Calculated properties

Ca4LuO(BO3)3 (Cm) by r2SCAN => electronic dielectric constant 3.04, min. optical phonon freq. (Γ point) 70 cm-1, maximum phonon frequency ω_max at Γ (with NAC) 1373 cm-1
Zn₂TeI₃ (1 0 2̄) (P2₁/c), against: TiO2 by band alignment (HSE06, as a correction to r2SCAN+rVV10) => ΔEc vs rutile TiO₂ (HSE06, most stable face) 0.89 eV, hole barrier height from rutile TiO₂ (HSE06) -1.46 eV, lower of the electron and hole barriers from rutile TiO₂ at the HSE06 level -1.46 eV
NbPdB (Pnma) by r2SCAN => D_calc 9.24 g/cm^3, ΔE vs. competing phases 206 meV atom⁻¹, cohesive energy (E_coh) 6.00 eV atom⁻¹, N(EF) 0.17 per eV per atom
KAg₆Se₄ (I4/mmm) by r2SCAN => magnetic moment 0.00 μ_B/atom
Gd₂WO₆ (1 2 0) (P2₁2₁2₁) by r2SCAN => electron affinity (semilocal DFT) 3.21 eV, ionization potential (semilocal DFT) 7.02 eV
AgPb₁₅Zr₁₆O₄₈ (R3) by r2SCAN => D_calc 7.88 g/cm^3, ΔE vs. competing phases 55 meV atom⁻¹, cohesive energy (E_coh) 6.07 eV atom⁻¹, N(EF) 0.15 per eV per atom
Ca₄OsN₄ (0 1 1̄) (P1̄) by r2SCAN => work function φ 2.93 eV
Ca₂RuGe₂ (C2/m) by r2SCAN => magnetic moment 0.00 μ_B/atom
NbVP (2 1 0) (Pnma) by r2SCAN => r2SCAN E_ads(H₂O, molecular) -0.80 eV
MnPtAl (0001) (P6₃/mmc) by r2SCAN => work function φ 3.79 eV
Tl₂Cu₂Hf₃Se₈ (C2/m), neutral hafnium vacancy by r2SCAN+rVV10 => M_tot(with vacancy) − M_tot(pristine) 0.00 μ_B
ordered GeTe₀.₇₅Se₀.₂₅ (0 1 0) (P2/c) by band alignment in G0W0 (on r2SCAN's bands) (remark: about 0.4 eV more on a face of like energy; the crystal distorts in a learned potential) => G₀W₀ band-edge margin for HER at pH 7 -0.41 eV
Cu₂BeGeTe₄ (I4̄) by HSE06 => calculated band gap 0.67 eV
YW₁₅Ru₄₈ (Fmm2) by r2SCAN => D_calc 14.08 g/cm^3, cohesive energy (E_coh) 6.68 eV atom⁻¹, N(EF) 1.08 per eV per atom
ZrCu₄Ag (F4̄3m) by r2SCAN => formation energy -0.16 eV atom⁻¹
Li2PdO3 (C2/m), (10-1) surface by r2SCAN => surface energy per unit area 1.30 J/m²
Nd2Fe4Co13 (R3m) by r2SCAN => G 51 GPa, Young's modulus E 136 GPa
jacobsite (Mn ferrite) by HSE06 => volume 11.0 Å3/atom; vs experiment: volume 10.96 Å³/atom (diffraction)
PtAsP (P2₁3) by r2SCAN => formation energy -0.68 eV atom⁻¹
La₅CuBi₃ (112̄0) (P6₃/mcm) by r2SCAN+rVV10 => surface energy per unit area 0.95 J/m²
Ga7Al24WN32 (P1) by r2SCAN => G 119 GPa, Young's modulus E 299 GPa
potassium dititanate (C2/m) by r2SCAN => D_calc 3.01 g/cm^3, ΔE vs. competing phases 0 meV atom⁻¹, cohesive energy (E_coh) 5.72 eV atom⁻¹
Mg₂CrRh₅B₂ (P4/mbm) by r2SCAN => volume 12.8 Å3/atom
TiIrZn (P-3m1) by r2SCAN => volume 14.5 Å3/atom
Sr3Ni6As4P2 (Immm) by r2SCAN => formation energy -0.78 eV atom⁻¹
L12 Ni3Sn (Pm-3m), (110) surface, no spin by r2SCAN => surface energy per unit area 1.86 J/m²
ordered MgTe₀.₇₅S₀.₂₅ (Pmm2), neutral sulfur vacancy, S-rich regime by r2SCAN => E_form 4.76 eV
orthorhombic calcium zirconium oxide (Pnma) by G₀W₀@r2SCAN => calculated direct–fundamental quasiparticle gap difference (G₀W₀, electron–hole interaction neglected) 0.00 eV
AlSb(BO₃)₂ (C2) by HSE06 => volume 13.6 Å3/atom
Ra₂Ti₃Nb₄O₁₈ (P2₁/c) by r2SCAN => D_calc 5.93 g/cm^3, ΔE vs. competing phases -10 meV atom⁻¹, cohesive energy (E_coh) 6.65 eV atom⁻¹
Li₂Mn₂(PO₄)₃ (P1̄) by r2SCAN+U => G 48 GPa, Young's modulus E 122 GPa
Ti₃Ta₂C₄ (4 0 1̄) (C2/m) by r2SCAN => work function φ 3.76 eV